| crystal | symmetry | method | mean atomic volume [Å³ per atom] | experimental value |
|---|---|---|---|---|
| C9H9Cl3 | No. 2 | r2SCAN+rVV10 | 10 | volume = 11.01 Å³/atom (118 K, diffraction) |
| CuF4Zn | No. 15 | r2SCAN+U | 11 | - |
| Ge2IrRhY2 | No. 26 | r²SCAN | 19 | - |
| GeNi7 | No. 187 | r²SCAN | 11 | - |